First-principles data

TiFe in Pm-3m | PBEsol | elastic stiffness coefficient c$_{44}$ 75.88 GPa | isotropic Poisson ratio (VRH) 0.293 | longitudinal sound velocity v$_{l}$ (polycrystalline) 7.035 km s⁻¹ | shear sound speed (polycrystalline) 3.807 km s⁻¹ | elastic Debye temperature θ$_{D}$ 547.2 K [experiment: C44 74.9 GPa (B2 (CsCl type), ultrasonic resonance and velocity), Debye temperature 529 K (CsCl type, Mossbauer lattice temperature from 78-295 K slope, bare Fe atom mass assumed, 57Fe Mossbauer recoil-free fraction)]
SnSi7 in R3m | PET-OMAD-S (machine-learned potential) | elastic stiffness coefficient c$_{44}$ 33.15 GPa | isotropic Poisson ratio (VRH) 0.284 | theoretical Vickers hardness (H$_{v}$, empirical model) 5.964 GPa | longitudinal sound velocity v$_{l}$ (polycrystalline) 6.577 km s⁻¹ | shear sound speed (polycrystalline) 3.610 km s⁻¹ | elastic Debye temperature θ$_{D}$ 430.3 K
layered LiO$_{2}$Rh | PET-OMAD-S (machine-learned potential) | elastic stiffness coefficient c$_{44}$ 35.20 GPa | isotropic Poisson ratio (VRH) 0.325 | longitudinal sound velocity v$_{l}$ (polycrystalline) 5.417 km s⁻¹ | shear sound speed (polycrystalline) 2.759 km s⁻¹ | elastic Debye temperature θ$_{D}$ 437.5 K
C$_{2}$HfSi in No. 115 | PET-MAD-S 1.6 (machine-learned potential) | elastic stiffness coefficient c$_{44}$ 63.42 GPa | isotropic Poisson ratio (VRH) 0.338 | longitudinal sound velocity v$_{l}$ (polycrystalline) 5.826 km s⁻¹ | shear sound speed (polycrystalline) 2.882 km s⁻¹ | elastic Debye temperature θ$_{D}$ 411.2 K
HgZn2Se2Te in P3m1 | PET-OMAD-S (machine-learned potential) | elastic stiffness coefficient c$_{44}$ 17.76 GPa | isotropic Poisson ratio (VRH) 0.331 | longitudinal sound velocity v$_{l}$ (polycrystalline) 3.492 km s⁻¹ | shear sound speed (polycrystalline) 1.754 km s⁻¹ | elastic Debye temperature θ$_{D}$ 197.0 K
AlAsBN in No. 160, -2% biaxial strain in the (0001) plane | PBEsol | elastic stiffness coefficient c$_{44}$ 63.19 GPa | elastic strain energy 12.87 meV atom⁻¹ | average in-plane normal stress (+ tensile, − compressive) -8.362 GPa | isotropic Poisson ratio (VRH) 0.264 | longitudinal sound velocity v$_{l}$ (polycrystalline) 8.297 km s⁻¹ | shear sound speed (polycrystalline) 4.698 km s⁻¹
GeIrRuTi in No. 99 | MACE-MPA-0 (machine-learned potential) (remark: doubtful: the cell is unstable against strain in DFT) | elastic stiffness coefficient c$_{44}$ 77.09 GPa | isotropic Poisson ratio (VRH) 0.392
CaCu2Si2 in I4/mmm | PET-OMAD-S (machine-learned potential) | elastic stiffness coefficient c$_{44}$ 71.31 GPa | isotropic Poisson ratio (VRH) 0.240 | longitudinal sound velocity v$_{l}$ (polycrystalline) 6.121 km s⁻¹ | shear sound speed (polycrystalline) 3.582 km s⁻¹ | elastic Debye temperature θ$_{D}$ 472.2 K
ferroelectric lithium metatantalate | PET-OMAD-S (machine-learned potential) | elastic stiffness coefficient c$_{44}$ 96.69 GPa | isotropic Poisson ratio (VRH) 0.217 | longitudinal sound velocity v$_{l}$ (polycrystalline) 5.752 km s⁻¹ | shear sound speed (polycrystalline) 3.459 km s⁻¹ | elastic Debye temperature θ$_{D}$ 520.2 K [experiment: C44 96.8 GPa (single crystal, 298 K), Poisson's ratio 0.207 (trigonal, 298 K, Hill average of single-crystal elastic constants), longitudinal speed of sound 6.19 km/s, transverse speed of sound 3.514 km/s (trigonal, 298 K, Hill average of single-crystal elastic constants), Debye temperature 452 K (single crystal, diffraction)]
TiRuAgAl in I-4m2 | PBEsol | elastic stiffness coefficient c$_{44}$ 69.03 GPa | direction-averaged ω$_{p}$ 4.290 eV | ab-plane unscreened plasma frequency 4.544 eV | c-axis unscreened plasma energy 3.728 eV | orientation-averaged ρλ product 11.50 10⁻¹⁶ Ω m² | resistivity–mean free path product in the basal plane 9.695 10⁻¹⁶ Ω m²
TiTaAg2 in P-6m2 | PET-OMAD-S (machine-learned potential) | elastic stiffness coefficient c$_{44}$ 34.52 GPa | isotropic Poisson ratio (VRH) 0.368 | longitudinal sound velocity v$_{l}$ (polycrystalline) 4.152 km s⁻¹ | shear sound speed (polycrystalline) 1.895 km s⁻¹ | elastic Debye temperature θ$_{D}$ 248.7 K
CdZn3O4 in P-43m | PBE+D3(BJ) | elastic stiffness coefficient c$_{44}$ 49.52 GPa | isotropic Poisson ratio (VRH) 0.408 | longitudinal sound velocity v$_{l}$ (polycrystalline) 5.710 km s⁻¹ | shear sound speed (polycrystalline) 2.245 km s⁻¹ | elastic Debye temperature θ$_{D}$ 322.7 K
ordered Sc$_{0.5}$In$_{0.5}$N in No. 160 | PET-MAD-S 1.6 (machine-learned potential) | elastic stiffness coefficient c$_{44}$ 39.07 GPa | isotropic Poisson ratio (VRH) 0.340 | longitudinal sound velocity v$_{l}$ (polycrystalline) 6.217 km s⁻¹ | shear sound speed (polycrystalline) 3.062 km s⁻¹ | elastic Debye temperature θ$_{D}$ 414.3 K
Al$_{2}$Mo$_{3}$Ti$_{3}$ in No. 155 | EAM (force field) | elastic stiffness coefficient c$_{44}$ 76.31 GPa | isotropic Poisson ratio (VRH) 0.326 | longitudinal sound velocity v$_{l}$ (polycrystalline) 6.155 km s⁻¹ | shear sound speed (polycrystalline) 3.129 km s⁻¹ | elastic Debye temperature θ$_{D}$ 404.4 K
Ga$_{2}$Y in No. 191 | PET-OMat-S (machine-learned potential) | elastic stiffness coefficient c$_{44}$ 55.72 GPa | isotropic Poisson ratio (VRH) 0.206 | longitudinal sound velocity v$_{l}$ (polycrystalline) 4.704 km s⁻¹ | shear sound speed (polycrystalline) 2.862 km s⁻¹ | elastic Debye temperature θ$_{D}$ 340.4 K
GaBP2 in P-4m2 | PET-OMAD-S (machine-learned potential) | elastic stiffness coefficient c$_{44}$ 86.83 GPa | isotropic Poisson ratio (VRH) 0.245 | theoretical Vickers hardness (H$_{v}$, empirical model) 10.67 GPa | longitudinal sound velocity v$_{l}$ (polycrystalline) 7.378 km s⁻¹ | shear sound speed (polycrystalline) 4.290 km s⁻¹ | elastic Debye temperature θ$_{D}$ 569.5 K
Ag in Fm-3m | PBEsol | elastic stiffness coefficient c$_{44}$ 53.58 GPa | direction-averaged ω$_{p}$ 9.209 eV | orientation-averaged ρλ product 8.332 10⁻¹⁶ Ω m² | isotropic Poisson ratio (VRH) 0.366 | longitudinal sound velocity v$_{l}$ (polycrystalline) 3.929 km s⁻¹ | shear sound speed (polycrystalline) 1.809 km s⁻¹ [experiment: C44 46.1 GPa (A1, single crystal, 298 K, adiabatic), plasma energy 9 eV (approximate, Drude plasma energy), Poisson's ratio 0.367 (isotropic), longitudinal speed of sound 3.65 km/s (polycrystal, 295 K), transverse speed of sound 1.66 km/s (polycrystal)]
δ′-NbN in P63/mmc | PET-OMAD-S (machine-learned potential) | elastic stiffness coefficient c$_{44}$ 187.5 GPa | isotropic Poisson ratio (VRH) 0.256 | longitudinal sound velocity v$_{l}$ (polycrystalline) 7.846 km s⁻¹ | shear sound speed (polycrystalline) 4.494 km s⁻¹ | elastic Debye temperature θ$_{D}$ 679.9 K [experiment: NbN (hexagonal epsilon-NbN, P63/mmc): Poisson's ratio 0.272 (ceramic, 300 K, ultrasonic interferometry), longitudinal speed of sound 8.77 km/s (ceramic, 300 K, ultrasonic interferometry), transverse speed of sound 4.91 km/s (ceramic, 300 K, ultrasonic interferometry); NbN (phase not stated): Debye temperature 309 K]
TaWNb2 in Fm-3m | r2SCAN | elastic stiffness coefficient c$_{44}$ 44.54 GPa | isotropic Poisson ratio (VRH) 0.381 | longitudinal sound velocity v$_{l}$ (polycrystalline) 4.677 km s⁻¹ | shear sound speed (polycrystalline) 2.053 km s⁻¹ | elastic Debye temperature θ$_{D}$ 266.5 K
zinc-blende cadmium(II) telluride | PBEsol | elastic stiffness coefficient c$_{44}$ 19.71 GPa | isotropic Poisson ratio (VRH) 0.347 | longitudinal sound velocity v$_{l}$ (polycrystalline) 3.213 km s⁻¹ | shear sound speed (polycrystalline) 1.554 km s⁻¹ | elastic Debye temperature θ$_{D}$ 160.2 K [experiment: C44 20.44 GPa (single crystal, 293 K, ultrasonic), Poisson's ratio 0.41 (zincblende), longitudinal speed of sound 3.08 km/s, transverse speed of sound 1.7 km/s (zincblende, 300 K), Debye temperature 160.8 K (from elastic constants, limit T to 0 K)]
potassium bismuth disulfide in No. 166 | PET-OMAD-S (machine-learned potential) | elastic stiffness coefficient c$_{44}$ 26.18 GPa | isotropic Poisson ratio (VRH) 0.245 | longitudinal sound velocity v$_{l}$ (polycrystalline) 3.849 km s⁻¹ | shear sound speed (polycrystalline) 2.236 km s⁻¹ | elastic Debye temperature θ$_{D}$ 247.5 K
B2 RuSc | LDA | elastic stiffness coefficient c$_{44}$ 48.38 GPa | isotropic Poisson ratio (VRH) 0.341 | longitudinal sound velocity v$_{l}$ (polycrystalline) 5.606 km s⁻¹ | shear sound speed (polycrystalline) 2.755 km s⁻¹ | elastic Debye temperature θ$_{D}$ 370.3 K
GeSSe in No. 156 | PBE+D3(BJ) | elastic stiffness coefficient c$_{44}$ 11.00 GPa | isotropic Poisson ratio (VRH) 0.267
CNbV in No. 156, on the lattice of TaNbC | PET-OMAD-S (machine-learned potential) | elastic stiffness coefficient c$_{44}$ 29.51 GPa | isotropic Poisson ratio (VRH) 0.316 | longitudinal sound velocity v$_{l}$ (polycrystalline) 5.462 km s⁻¹ | shear sound speed (polycrystalline) 2.833 km s⁻¹ | elastic Debye temperature θ$_{D}$ 394.5 K
Al$_{2}$AsInSb$_{2}$ in No. 119 | PET-OMat-S (machine-learned potential) | elastic stiffness coefficient c$_{44}$ 33.70 GPa | isotropic Poisson ratio (VRH) 0.276 | theoretical Vickers hardness (H$_{v}$, empirical model) 3.900 GPa | longitudinal sound velocity v$_{l}$ (polycrystalline) 4.291 km s⁻¹ | shear sound speed (polycrystalline) 2.385 km s⁻¹ | elastic Debye temperature θ$_{D}$ 255.4 K
half-Heusler GeHfPt | LDA | elastic stiffness coefficient c$_{44}$ 85.90 GPa | isotropic Poisson ratio (VRH) 0.329 | longitudinal sound velocity v$_{l}$ (polycrystalline) 4.468 km s⁻¹ | shear sound speed (polycrystalline) 2.256 km s⁻¹ | elastic Debye temperature θ$_{D}$ 284.2 K
dolomite (C$_{2}$CaMgO$_{6}$) | PET-OMAD-S (machine-learned potential) | elastic stiffness coefficient c$_{44}$ 39.28 GPa | isotropic Poisson ratio (VRH) 0.293 | longitudinal sound velocity v$_{l}$ (polycrystalline) 7.271 km s⁻¹ | shear sound speed (polycrystalline) 3.930 km s⁻¹ | elastic Debye temperature θ$_{D}$ 594.1 K [experiment: C44 39.8 GPa (dolomite), Poisson's ratio 0.293 (295 K, Voigt-Reuss-Hill average of measured elastic constants), longitudinal speed of sound 7.11 km/s (dolomite), transverse speed of sound 4.293 km/s (dolomite), Debye temperature 602.5 K (single crystal, 298 K, from elastic constants, Hill average from single-crystal elastic constants, ultrasonic pulse)]
ordered Si$_{0.5}$Ge$_{0.25}$Sn$_{0.25}$ in No. 115, +2% biaxial strain in the (001) plane | PBEsol | elastic stiffness coefficient c$_{44}$ 53.88 GPa | elastic strain energy 6.890 meV atom⁻¹ | average in-plane normal stress (+ tensile, − compressive) 2.213 GPa | isotropic Poisson ratio (VRH) 0.219 | longitudinal sound velocity v$_{l}$ (polycrystalline) 5.324 km s⁻¹ | shear sound speed (polycrystalline) 3.192 km s⁻¹
AlB2-type tantalum diboride | PET-OMAD-S (machine-learned potential) | elastic stiffness coefficient c$_{44}$ 222.1 GPa | isotropic Poisson ratio (VRH) 0.223 | longitudinal sound velocity v$_{l}$ (polycrystalline) 6.414 km s⁻¹ | shear sound speed (polycrystalline) 3.829 km s⁻¹ | elastic Debye temperature θ$_{D}$ 605.7 K [experiment: Debye temperature 452 K (calorimetric, low-temperature heat capacity)]
C$_{2}$Cs$_{2}$Pt in No. 164 | PET-OMAD-S (machine-learned potential) | elastic stiffness coefficient c$_{44}$ 3.27 GPa | isotropic Poisson ratio (VRH) 0.330
rock-salt NaCl | PBE | elastic stiffness coefficient c$_{44}$ 12.24 GPa | isotropic Poisson ratio (VRH) 0.250 | longitudinal sound velocity v$_{l}$ (polycrystalline) 4.509 km s⁻¹ | shear sound speed (polycrystalline) 2.605 km s⁻¹ | elastic Debye temperature θ$_{D}$ 301.8 K [experiment: C44 12.6 GPa (rocksalt, single crystal, adiabatic), Poisson's ratio 0.26 (rocksalt), longitudinal speed of sound 4550 m/s (halite), transverse speed of sound 2.65 km/s (halite), Debye temperature 280 K (halite)]
GeLiY in No. 186 | PET-OMat-S (machine-learned potential) | elastic stiffness coefficient c$_{44}$ 58.47 GPa | isotropic Poisson ratio (VRH) 0.168 | longitudinal sound velocity v$_{l}$ (polycrystalline) 5.348 km s⁻¹ | shear sound speed (polycrystalline) 3.380 km s⁻¹ | elastic Debye temperature θ$_{D}$ 407.2 K